MS0 predicts that CuLaMg (P4/nmm, no. 129) has a density of states within about 0.2 eV of the Fermi level of 0.717 states/eV per atom.

rev-vdW-DF2 predicts that A15 IrNb3 has a density of states within about 0.4 eV of the Fermi level of 0.796 states/eV per atom.

SevenNet-0+D3(BJ) (machine-learned potential) gives BiAlCl6 (P312, no. 149) a volume of 27.7 Å³ per atom. In the lab, BiAlCl6 (P21/c) shows a volume of 29.79 Å³/atom (diffraction).

DD-RSH-CAM gives CdPbCaO2Cl2 (Cm, no. 8) a calculated band gap of 5.14 eV.

r2SCAN gives ordered GaP0.6As0.4 (R3m, no. 160) (with the lattice vectors of In5P3As2) a mean distance to the nearest neighbour of 2.563 Å and a mean distance from the Ga site to its 4 nearest neighbours of 2.593 Å.

HLE16 gives FeLiO2 (P2/c, no. 13) a net moment of 0.00 μB per atom.

PET-OMat-S (machine-learned potential) gives GaNiSb (R-3m, no. 166) an energy of formation of -0.20 eV per atom.

r2SCAN gives AlInMgO4 (R3m, no. 160) (uniaxially strained by +3% along [0001]) a calculated smallest direct gap of 3.424 eV.

B3LYP gives ordered InP0.4As0.4Sb0.2 (Imm2, no. 44) a calculated band gap of 0.63 eV.

PBEsol predicts that Cr3N (P6_322, no. 182) has a density of states within about 0.2 eV of the Fermi level of 0.934 states/eV per atom.

AM05 predicts that Pt2AuZn3 (P4/mmm) (remark: without LO-TO splitting) has a top optical phonon of 228 cm⁻¹.

r2SCAN predicts that HgMg5O6 (P2/m, no. 10) has a hole mass (harmonic mean over directions) of 1.162 m_e.

r2SCAN predicts that BiBaAsO6 (P312, no. 149) has a volume of 15.5 Å³ per atom.

r2SCAN gives SnPb2SSe2 (P-3m1, no. 164) ((10-10) plane strained biaxially by -1%) a lattice constant c of 10.40 Å, a density of 7.279 g/cm³, a mean distance to the nearest neighbour of 2.989 Å, a shortest distance from Sn to its first shell of neighbours of 2.998 Å, a longest distance from Sn to its first shell of neighbours of 3.010 Å and a strain normal to the (10-10) plane of 0.897 %.

PBEsol gives AlO (I4/mmm, no. 139) a highest zone-centre vibration of the computed cell of 716.1 cm⁻¹.

r2SCAN gives PdPtLu2 (Fm-3m, no. 225) a density of 13.59 g/cm³, a mean distance to the nearest neighbour of 2.957 Å, a lattice constant a of 6.828 Å and a mean distance from the Lu site to its 8 nearest neighbours of 2.957 Å.

r²SCAN+D3(BJ)-ATM gives KHI2 (I4/mcm, no. 140) a hole mass (harmonic mean over directions) of 0.792 m_e.

r2SCAN gives InBi2O4F (C2/m, no. 12) (remark: without LO-TO splitting) a top optical phonon of 516 cm⁻¹.

r2SCAN predicts that CoPdAs (F-43m) (remark: doubtful: a missing or small moment may come from starting with too little spin, or none) has a density of states within about 0.2 eV of the Fermi level of 0.789 states/eV per atom and a mean Fermi velocity of 3.099 10⁵ m/s.

r2SCAN gives gamma-AgMgSb a resistivity at 300 K of 34.6 μΩ cm.

HISS gives Cr4MnCaSe8 (F-43m, no. 216) (uniaxial ε_[111] = +1%, ε⊥ = 0) a net moment of 1.21 μB per atom.

LDA predicts that Sn3Si (Pmma) (remark: without LO-TO splitting) has a top optical phonon of 335 cm⁻¹.

PBEsol predicts that CdLiKS2 (P3m1, no. 156) (remark: without LO-TO splitting) has a top optical phonon of 345 cm⁻¹.

optB86b-vdW predicts that ordered MgHfAs0.5P1.5 (Pm, no. 6) (at a pressure of 3 GPa) has a density of states within about 0.2 eV of the Fermi level of 0.174 states/eV per atom.

HSE06 predicts that SrCu4In (F-43m) (on the lattice of CaCu4In) has a calculated band gap of 0.00 eV.

OFR2 predicts that Au2SbAsS4 (P1) has a mean electron mass of 0.40 electron masses.

DD-r²SCANH gives NbLaO4 (I4_1/a, no. 88) a calculated smallest direct gap of 6.792 eV. In the lab, NbLaO4 (monoclinic fergusonite, C2/c) shows a band gap of 4.35 eV (powder, UV-vis diffuse reflectance).

PET-MAD-S 1.6 (machine-learned potential) gives ordered Mg0.25Hg0.75S (P-43m, no. 215) a bulk modulus of 55 GPa.

r²SCAN+D3(BJ)-ATM gives HfSn2S3Se3 (P3m1, no. 156) a mean electron mass of 0.45 electron masses.

MACE-MPA-0+D3(BJ) (machine-learned potential) predicts that ordered RbLiMg0.5Zn0.5Se2 (C222, no. 21) has a volume of 24.7 Å³ per atom.

PBEsol predicts that Al5PtMoNb (Pmm2, no. 25) has a lowest optical phonon at the zone centre (negative if imaginary) of 107.0 cm⁻¹, an electron-phonon coupling constant λ of 0.341 and an electrons' mean free path at 300 K of 5.575 nm.

PET-MAD-S 1.6+D3(BJ) (machine-learned potential) gives ZnPbMg2Se4 (I-42m, no. 121) an elastic constant C11 of 64.29 GPa, an elastic constant C12 of 39.16 GPa, an elastic constant C13 of 40.11 GPa, an elastic constant C33 of 38.43 GPa and an elastic constant C44 of 11.57 GPa.